DFT results

Calculations on CrTi5 [Cmmm] with r2SCAN meta-GGA yield a unit cell dimension a of 4.523 Å, a b lattice parameter of 13.93 Å, a c-axis lattice parameter of 3.081 Å, a density ρ of 4.984 g/cm^3, a ⟨d_NN⟩ of 2.617 Å and a minimum interatomic distance of 2.453 Å.
With r2SCAN meta-GGA, we obtain for PbSe4Tl2Zr [C2/c] a unit cell dimension a of 16.04 Å, a b lattice parameter of 8.551 Å and a c-axis lattice parameter of 7.101 Å. In the lab, it shows a = 15.906, b = 8.472, c = 7.016 Å (single crystal, 296 K, single-crystal diffraction, on the paper's own axes).
Calculations on gold at the silver position (Au_Ag) (5-fold site) in silver(I) disulfate [P-1] (1 in 8) with DFT (PBEsol) yield a unit cell dimension a of 6.655 Å, a b lattice parameter of 7.178 Å, a c-axis lattice parameter of 7.195 Å, a doped-site bond distance d_avg, averaged over the 5 nearest neighbours of 2.552 Å and a change in average atomic volume of 3.828 %.
Calculations on palladium at the yttrium position (Pd_Y) in orthorhombic yttrium nickelate perovskite (1 in 8) with r2SCAN meta-GGA yield a unit cell dimension a of 5.458 Å, a b lattice parameter of 7.414 Å, a c-axis lattice parameter of 5.171 Å and a change in average atomic volume of -0.329 %.
Calculations on BaInAlTe4 [P4/nbm] with HSE06 hybrid DFT yield a unit cell dimension a of 8.685 Å, a c-axis lattice parameter of 7.038 Å, a density ρ of 4.939 g/cm^3, a ⟨d_NN⟩ of 2.806 Å and a mean Ba–neighbor distance (8 nearest neighbors) of 3.618 Å.
Calculations on boron at the nitrogen position (B_N) in AlNZr3 [Cmcm] (1 in 6) with r2SCAN meta-GGA yield a unit cell dimension a of 3.390 Å, a b lattice parameter of 11.56 Å, a c-axis lattice parameter of 9.064 Å, a doped-site bond distance d_avg, averaged over the 6 nearest neighbours of 2.359 Å and a change in average atomic volume of 1.543 %.
With DFT (PBEsol), we obtain for nickel at the cobalt position (Ni_Co) in CCo2MnSn [P4/mmm] (1 in 12) (remark: doubtful) a unit cell dimension a of 3.804 Å, a c-axis lattice parameter of 3.810 Å, a doped-site bond distance d_avg, averaged over the 2 nearest neighbours of 1.909 Å and a change in average atomic volume of 0.194 %.
With r2SCAN meta-GGA, we obtain for silver at the zinc position (Ag_Zn) in Be3Se4Zn [P-43m] (1 in 8) a unit cell dimension a of 5.302 Å, a doped-site bond distance d_avg, averaged over the 4 nearest neighbours of 2.521 Å and a change in average atomic volume of 0.529 %.
With r2SCAN meta-GGA, we obtain for RuTi5 [P63/mmc] a unit cell dimension a of 5.485 Å, a c-axis lattice parameter of 7.697 Å, a density ρ of 5.637 g/cm^3, a ⟨d_NN⟩ of 2.601 Å and a minimum interatomic distance of 2.519 Å.
Calculations on CaCdK2Sb2 [P-4m2] with r2SCAN meta-GGA yield a unit cell dimension a of 4.987 Å and a c-axis lattice parameter of 8.389 Å.
With r2SCAN meta-GGA, we obtain for O substituting for N (4-fold site) in Ba5NbN4F2 [Amm2] (1 in 16) a unit cell dimension a of 7.954 Å, a b lattice parameter of 10.53 Å, a c-axis lattice parameter of 6.352 Å, an average distance from the dopant site to its nearest neighbor of 1.987 Å and a change in average atomic volume of 1.516 %.
With DFT (PBEsol), we obtain for scandium at the nickel position (Sc_Ni) in Cu3Au-type MnNi3 (1 in 24) a unit cell dimension a of 3.535 Å, a doped-site bond distance d_avg, averaged over the 12 nearest neighbours of 2.571 Å and a change in average atomic volume of 2.645 %.
With r2SCAN+D3(BJ), we obtain for bismuth at the tellurium position (Bi_Te) in ordered ZnSe0.75Te0.25 [Pmm2] (1 in 4) a unit cell dimension a of 4.047 Å, a b lattice parameter of 8.221 Å, a c-axis lattice parameter of 5.692 Å, a doped-site bond distance d_avg, averaged over the 4 nearest neighbours of 2.772 Å and a change in average atomic volume of 0.336 %.
With r2SCAN meta-GGA, we obtain for Rb2AgBr3 [Pnma] a unit cell dimension a of 9.624 Å, a b lattice parameter of 4.679 Å and a c-axis lattice parameter of 18.77 Å.
Calculations on SrCaNF [R3m] with HSE06 hybrid DFT yield a unit cell dimension a of 3.645 Å, a c-axis lattice parameter of 17.94 Å, a density ρ of 3.877 g/cm^3, a ⟨d_NN⟩ of 2.513 Å and a minimum interatomic distance of 2.424 Å.
Calculations on hafnium at the tantalum position (Hf_Ta) in strontium yttrium tantalate [P21/c] (1 in 4) with r2SCAN meta-GGA yield a unit cell dimension a of 5.818 Å, a b lattice parameter of 5.911 Å, a c-axis lattice parameter of 10.10 Å, a doped-site bond distance d_avg, averaged over the 6 nearest neighbours of 2.075 Å and a change in average atomic volume of 1.001 %.
With r2SCAN meta-GGA, we obtain for La5In3 [I4/mcm] a unit cell dimension a of 12.95 Å, a c-axis lattice parameter of 6.322 Å, a density ρ of 6.512 g/cm^3, a ⟨d_NN⟩ of 3.302 Å and a minimum interatomic distance of 3.161 Å.
Calculations on BaGa4Ir2Pd [R-3m] with r2SCAN meta-GGA yield a unit cell dimension a of 4.269 Å and a c-axis lattice parameter of 28.89 Å.
With r2SCAN meta-GGA, we obtain for Zr substituting for Ti in Ti2GaN [P63/mmc] (1 in 16) a unit cell dimension a of 3.017 Å, a c-axis lattice parameter of 13.31 Å, a doped-site bond distance d_avg, averaged over the 3 nearest neighbours of 2.210 Å and a change in average atomic volume of 1.666 %.
With DFT (PBEsol), we obtain for Nb3S6V [P6322] a unit cell dimension a of 5.720 Å and a c-axis lattice parameter of 12.00 Å.
With r2SCAN meta-GGA, we obtain for aluminum at the zinc position (Al_Zn) in RuTi2Zn [P4/mmm] (1 in 8) a unit cell dimension a of 3.089 Å, a c-axis lattice parameter of 6.235 Å, a doped-site bond distance d_avg, averaged over the 8 nearest neighbours of 2.742 Å and a change in average atomic volume of 0.312 %.
Calculations on lithium at the zinc position (Li_Zn) (site 2 of 3) in ordered Cd0.5Zn0.5S0.5Se0.5 [Pmm2] (1 in 6) with r2SCAN meta-GGA yield a unit cell dimension a of 4.064 Å, a b lattice parameter of 4.051 Å, a c-axis lattice parameter of 17.44 Å, a doped-site bond distance d_avg, averaged over the 4 nearest neighbours of 2.435 Å and a change in average atomic volume of 0.088 %.
With r2SCAN meta-GGA, we obtain for BiTh [Imma] a unit cell dimension a of 6.958 Å, a b lattice parameter of 10.65 Å and a c-axis lattice parameter of 6.657 Å.
Calculations on N substituting for S (next to 2 Mo and 1 Ta) in a sheet of TaMoS2Se2 (1 in 12) with r2SCAN meta-GGA yield a unit cell dimension a of 3.333 Å, a b lattice parameter of 5.761 Å, a thickness between the outermost atoms of 3.430 Å, a doped-site bond distance d_avg, averaged over the 3 nearest neighbours of 2.004 Å and a change in the in-plane area per atom of -0.843 %.
With r2SCAN meta-GGA, we obtain for Fe2Ir [C2/m] a unit cell dimension a of 9.365 Å, a b lattice parameter of 2.888 Å, a c-axis lattice parameter of 6.033 Å, a density ρ of 13.07 g/cm^3, a ⟨d_NN⟩ of 2.520 Å and an angle β between the conventional lattice vectors a and c of 108.8 °.
With r2SCAN meta-GGA, we obtain for copper at the cobalt position (Cu_Co) in Co4RhTa [F-43m] (1 in 16) a unit cell dimension a of 6.660 Å, a doped-site bond distance d_avg, averaged over the 6 nearest neighbours of 2.379 Å and a change in average atomic volume of 0.059 %.
With r2SCAN meta-GGA, we obtain for tungsten at the lead position (W_Pb) in rocksalt lead monotelluride (1 in 16) a unit cell dimension a of 6.495 Å, a doped-site bond distance d_avg, averaged over the 6 nearest neighbours of 2.912 Å and a change in average atomic volume of -1.873 %.
Calculations on AgBa2In3Sn4 [P-4m2] with r2SCAN meta-GGA yield a unit cell dimension a of 5.145 Å and a c-axis lattice parameter of 11.46 Å.
With HSE06 hybrid DFT, we obtain for manganese at the silicon position (Mn_Si) (site 1 of 2) in α-trisilicon tetranitride (1 in 24) a unit cell dimension a of 7.768 Å, a c-axis lattice parameter of 5.630 Å, a doped-site bond distance d_avg, averaged over the 4 nearest neighbours of 1.848 Å and a change in average atomic volume of 0.750 %.
Calculations on NbS3TeW [Pmm2] with r2SCAN+rVV10 yield a unit cell dimension a of 3.352 Å, a b lattice parameter of 12.87 Å and a c-axis lattice parameter of 5.793 Å.
Calculations on Ge5Ni5Pt3Si3 [Cm] with r2SCAN meta-GGA yield a unit cell dimension a of 11.84 Å, a b lattice parameter of 6.998 Å and a c-axis lattice parameter of 5.409 Å.
With r2SCAN meta-GGA, we obtain for bismuth at the antimony position (Bi_Sb) (site 2 of 2) in AsGa3PSb [Cm] (12.5% Bi) a unit cell dimension a of 21.17 Å, a b lattice parameter of 4.053 Å, a c-axis lattice parameter of 6.691 Å, a doped-site bond distance d_avg, averaged over the 4 nearest neighbours of 2.649 Å and a change in average atomic volume of 0.518 %.